formula  symmetry  case  method  remark  result  experimental value
RuVN2  P-6m2  -  MACE-MPA-0 (machine-learned potential)  without LO-TO splitting  highest optical phonon frequency at Γ 506 cm⁻¹  -
ordered In0.5Ga0.5N  R3m  -  PBEsol  -  cell volume per atom 13.4 Å³ per atom  -
intermetallic HfZr3Ni4Sn4  P-43m  -  PBEsol  -  bulk modulus K 136 GPa  -
GaBP2  R3m  +1.5% axial strain in the [11-20] direction  PBEsol  doubtful: the gap is so narrow that the bands may be inverted  average electron effective mass 0.32 m0  -
intermetallic Ru2CuAl  I-4m2  -  SevenNet-l3i5 (machine-learned potential)  -  c44 34.91 GPa; νH 0.423; vL (polycrystal) 5.309 km/s; polycrystalline shear wave velocity 1.937 km/s; Debye temperature from elastic wave velocities 274.4 K  -
θ-Al2Cu  I4/mcm  at p = 1.5 GPa  PET-OMAD-S (machine-learned potential)  -  c44 31.22 GPa; νH 0.346; vL (polycrystal) 5.893 km/s; polycrystalline shear wave velocity 2.856 km/s; Debye temperature from elastic wave velocities 394.1 K  Al2Cu (I4/mcm) at ambient pressure: Poisson's ratio = 0.34, Debye temperature = 402 K (single crystal, from elastic constants, pulse-echo-overlap elastic constants at 4.2 K)
K2S (potassium sulfide)  Fm-3m  at p = 4 GPa  GW (G₀W₀@PBE)  -  calculated Eg^dir 4.963 eV  -
HgF2  Fm-3m  at 6 GPa  PBE+SOC  -  calculated energy gap 0.53 eV  -
BeZnSe2  R3m  -  PET-OMAD-S (machine-learned potential)  -  directionally averaged lattice thermal conductivity κL at 300 K 22.61 W m⁻¹ K⁻¹; κ_lat ⊥ c at 300 K 24.51 W m⁻¹ K⁻¹; c-axis lattice thermal conductivity at 300 K 18.81 W m⁻¹ K⁻¹; average lattice thermal conductivity of the isotopically pure crystal at 300 K 25.05 W m⁻¹ K⁻¹  -
antifluorite Li2Se  -  -  GW (G₀W₀@PBE)  -  calculated energy gap 4.40 eV  -
B3 ZnO  -  uniaxial strain ∥ [110]: +2.4%, transverse dimensions constant  Tersoff (force field)  -  strain energy Es 3.895 meV/atom; uniaxial stress σ (positive in tension) 4.155 GPa  -
C  Fd-3m  +1.6% uniaxial strain along [001], other dimensions held  PBEsol  -  avg. NN distance rNN 1.546 Å; minimum first-shell coordination distance d_min of C 1.546 Å; longest C bond length in the first coordination shell 1.546 Å  -